Computed values

DFT-r2SCAN run on scandium zinc nickel boride ScZn2NiB (P4/mmm) finished: volume = 13.4 Å³ per atom
rVV10 run on B2InSb4Sc (I-42m) finished: calculated band gap = 0.00 eV
DFT-PBEsol run on Mn-Co compound MnCo (Pmma), pressure: 8 GPa finished: density of states within about 0.2 eV of the Fermi level = 0.935 states/eV per atom, mean Fermi velocity = 2.891 10⁵ m/s
DFT-PBEsol run on Ca-Eu-Zn-Ga compound CaEu2Zn2Ga (I4mm) finished: density of states within about 0.4 eV of the Fermi level = 1.970 states/eV per atom, spin polarisation near the Fermi level = 69.26 %, shear modulus (Hill average) = 26.07 GPa, Young's modulus (Hill average) = 64.58 GPa, highest zone-centre vibration of the computed cell = 177.8 cm⁻¹, largest spin moment on one atom = 6.804 μB
DFT (LDA) run on MoSi4C5 (P3m1) finished: density of states within about 0.2 eV of the Fermi level = 0.161 states/eV per atom
rVV10 run on HfZr2S2Se2Te2 (Cm), +1.2% biaxial strain in the (001) plane finished: volume = 27.9 Å³ per atom
DFT-r2SCAN run on Lu-Cu-Sn compound LuCuSn (P63mc) finished: energy of formation = -0.61 eV per atom
DFT-PBEsol run on η-Ti3N2 (R-3m), at 20 GPa finished: lowest optical phonon at the zone centre (negative if imaginary) = 143.9 cm⁻¹
DFT-PBEsol run on Cd3HgS2Se2 (R3m) finished: shear modulus (Hill average) = 15.87 GPa, Young's modulus (Hill average) = 43.51 GPa, elastic constant C11 = 82.17 GPa, elastic constant C12 = 44.86 GPa, elastic constant C13 = 40.26 GPa, elastic constant C33 = 88.17 GPa
HSE12 run on F4O2Rb2Te (I4/m), -0.8% axial strain in the [001] direction finished: calculated band gap = 5.85 eV
BEEF-vdW run on kesterite-type Cu2S4SnZn, +1.2% biaxial strain parallel to (001) finished: volume = 21.1 Å³ per atom [experiment: unstrained Cu2S4SnZn (I-4): volume 20.02 Å³/atom (293 K, diffraction)]
AFQMC run on BiGaO3 (Pmc21) finished: cohesive energy = 4.412 eV/atom